First-principles data

formula; symmetry; system; theory; remark; result; measured
hexagonal niobium diboride; -; -; DFT (PBEsol); -; "density 6.968 g/cm³; mean distance to the nearest neighbour 2.001 Å; lattice constant a 3.095 Å; lattice constant c 3.290 Å; mean distance from the Nb site to its 12 nearest neighbours 2.429 Å"; density = 6.9 g/cm³, a = 3.089, c = 3.3 Å (ε, AlB2 type)
bromargyrite (silver bromide); -; pressure: 4 GPa; PET-OMAD-S (machine-learned potential); -; volume 21.4 Å³ per atom; AgBr (Fm-3m) at ambient pressure: volume = 24.04 Å³/atom (diffraction)
GaAlN2; P4/mmm, tetragonal; +2.4% (001) biaxial strain, out-of-plane dimension fixed; PBEsol+D3; -; "energy relative to the unstrained cell 17.12 meV/atom; mean in-plane stress, positive in tension 11.96 GPa"; -
ScGa2AlN4; P-4m2, tetragonal; -; DFT (PBEsol); -; bulk modulus 177 GPa; -
Ga3Sb2As; I-4m2; -; PET-OMAD-S (machine-learned potential); without LO-TO splitting; highest zone-center phonon 235 cm⁻¹; -
platinum; Fm-3m, cubic; -0.8% uniaxial strain parallel to [110]; PW91; -; "density of states within about 0.2 eV of the Fermi level 1.903 states/eV per atom; mean Fermi velocity 4.023 10⁵ m/s; energy relative to the unstrained cell 0.443 meV/atom; uniaxial stress, positive in tension -1.396 GPa"; -
Zn3CdO4; Pm-3m, cubic; -; DFT (PBEsol); -; "shear modulus (Hill average) 60.17 GPa; Young's modulus (Hill average) 161.8 GPa; highest zone-centre vibration of the computed cell 538.1 cm⁻¹; Poisson's ratio (Hill average) 0.344; longitudinal speed of sound in a polycrystal 5.933 km/s; transverse speed of sound in a polycrystal 2.892 km/s"; -
MgSc2C2; P-3m1, trigonal; -; DFT (PBEsol); -; "density 3.515 g/cm³; mean distance to the nearest neighbour 2.342 Å; lattice constant a 3.942 Å; lattice constant c 4.852 Å; mean distance from the Sc site to its 4 nearest neighbours 2.305 Å"; -